Simulation summary

GeO₆PbTe (P312) by a calculation of effective masses (r2SCAN on HSE06's structure, without spin-orbit coupling) => mean hole mass in r2SCAN 0.70 mₑ, density-of-states mass of the electrons 0.43 mₑ, electron mass in the lightest direction 0.40 mₑ, electron mass in the heaviest direction 0.53 mₑ, electrons' distance to the next band at their edge 2.71 eV, density-of-states mass of the holes 1.15 mₑ
chalcopyrite-type LiN₂P, temperature: 300, doping: 19 by r2SCAN => conductivity mass with 10¹⁹ electrons per cm³ at 300 K 0.45 mₑ, complexity factor with 10¹⁹ electrons per cm³ at 300 K 1.0, peak power factor with electrons at 300 K for 10 fs 2.8 μW/(cm K²), peak power factor with electrons at 300 K for 10 fs along the best axis 3.4 μW/(cm K²), ratio of the best axis's peak power factor with electrons at 300 K to the worst axis's at that doping 1.3, conductivity mass with 10¹⁹ holes per cm³ at 300 K 1.33 mₑ
SrGeS2 (P21/m), compare: mixture by PBE => volume in PBE 29.80 Å³ per atom, formation energy in PBE -1.224 eV per atom
BaRe2O8 (I4/m) by HSE06 => calculated band gap 5.75 eV
F₆P₂Se₆W₃ (P321), gap: HSE06, wavelength: 589, thickness: 500 by r2SCAN with spin-orbit coupling, by independent particles and with the shift to HSE06's gap (remark: rough) => absorption coefficient at 589 nm with spin-orbit coupling 7.72 per μm
tritellurium dichloride (C222₁) by r2SCAN+D4 => volume 35.0 Å³/atom; vs experiment: Te3Cl2 (P21/c): volume = 30.26 Å³/atom (diffraction)
cubic Laves phase CaPd₂ by r2SCAN => volume 18.8 Å³/atom
AuNa₃Te₂ (R3̄c), temperature: 300 by Boltzmann equation in PET-MAD, on a structure that the potential relaxed and DFT didn't => mean lattice thermal conductivity at 300 K by the Boltzmann equation in a learned potential 1.04 W/(m K), lattice thermal conductivity in its best direction at 300 K by the Boltzmann equation in a learned potential 1.56 W/(m K), lattice thermal conductivity in its worst direction at 300 K by the Boltzmann equation in a learned potential 0.79 W/(m K), ratio of the best direction's lattice thermal conductivity to the worst's at 300 K by the Boltzmann equation in a learned potential 1.98, mean lattice thermal conductivity with one isotope of each element at 300 K by the Boltzmann equation in a learned potential 1.05 W/(m K), mean width of the phonons, as a share of their frequency, at 300 K by the Boltzmann equation in a learned potential 5.3 %